Calculated properties

- Co3AlO6 [R3, No. 146]: HSE06 computed E_gap 3.84 eV
- SrLuCuSe3 [Cmcm, No. 63]: HSE06 computed E_gap 1.91 eV
- LiScTiO4 [P4122, No. 91]: DD-r2SCANH computed E_gap 5.49 eV
- tetragonal lead(II) tellurite: HSE06 computed E_gap 3.83 eV
- potassium iodide (KI) [P63/mmc, No. 194]: r2SCAN+rVV10 computed E_gap 4.20 eV [measured: KI (rocksalt, Fm-3m): band gap 6.2 eV]
- LaRu2Ga2B [P4/mmm]: r2SCAN+rVV10 computed E_gap 0.00 eV
- In(TeO3)Cl [P21/c]: HSE06+D3 computed E_gap 4.52 eV
- Li8HgCd3Cl16 [Pmmm, No. 47]: HSE06 computed E_gap 4.35 eV
- MgGaAlTe4 [I-4, No. 82]: r2SCAN+rVV10 computed E_gap 1.72 eV
- BaPdTeO6 [P312, No. 149]: HSE06 computed E_gap 3.36 eV
- Ni2ZrAl [Fm-3m]: r2SCAN computed E_gap 0.00 eV [measured: band gap 0 eV (Heusler, a metal, no gap)]
- orthorhombic perovskite strontium hafnium oxide [Pnma, No. 62]: HSE06 computed E_gap 5.85 eV [measured: SrHfO3 (Pnma): band gap 6.1 eV (film, spectroscopic ellipsometry)]
- Ce8B4C5N3 [Cm, No. 8]: r2SCAN+rVV10 computed E_gap 0.00 eV
- LaNiGe [P4/nmm, No. 129]: r2SCAN computed E_gap 0.00 eV
- LiGaI2 [I41/amd, No. 141]: r2SCAN+rVV10 computed E_gap 2.00 eV
- Cd2(SO3)(SO4) [Pm]: r2SCAN computed E_gap 3.72 eV
- LiSi8BO18 [P1, No. 1]: DD-r2SCANH computed E_gap 10.18 eV
- BaCuBi [P63/mmc]: r2SCAN+rVV10 computed E_gap 0.00 eV
- RbBiF6 [R-3]: DD-r2SCANH with spin-orbit coupling computed E_gap 8.56 eV
- WZ aluminium arsenide: HSE06 computed E_gap 2.40 eV [measured: AlAs (F-43m): band gap 2.16 eV (298 K)]
- KAgO [I4/mmm, No. 139]: DD-r2SCANH with spin-orbit coupling computed E_gap 3.89 eV
- La2Cu8Al2H [P2, No. 3], treated as non-magnetic: r2SCAN computed E_gap 0.00 eV
- Tl3AsS4 [I-43m, No. 217]: HSE06 computed E_gap 1.96 eV [measured: Tl3AsS4 (Pnma): band gap 1.8 eV]
- sulvanite-type copper tantalum telluride: HSE06 computed E_gap 1.75 eV
- Th3P4-type trizirconium tetranitride: r2SCAN computed E_gap 1.01 eV [measured: band gap 1.6 eV (cubic (c-Zr3N4))]
- Nd2TeS2 [P-3m1, No. 164]: HSE06 (remark: 4f levels left out) computed E_gap 2.37 eV
- tetragonal perovskite lead titanium oxide: HSE06 computed E_gap 3.01 eV
- Gd4Ir3Pd [Im-3m]: r2SCAN computed E_gap 0.00 eV
- rhombohedral potassium iodate [R3m, No. 160]: DD-RSH-CAM with spin-orbit coupling computed E_gap 4.87 eV [measured: KIO3 (P1): optical gap 4.02 eV (single crystal, 298 K, optical absorption edge)]
- CuIn5Se8 [P-42m, No. 111]: r2SCAN+rVV10 computed E_gap 0.48 eV [measured: CuIn5Se8 (P-42m): band gap 1.32 eV (film)]
- Ba2ZrTiO6 [Fm-3m, No. 225]: HSE06 computed E_gap 3.89 eV [measured: Ba2ZrTiO6 (alloy, Pm-3m): band gap 3.3 eV (diffuse reflectance)]
- TlSbO3 [C2/m, No. 12]: HSE06 computed E_gap 3.32 eV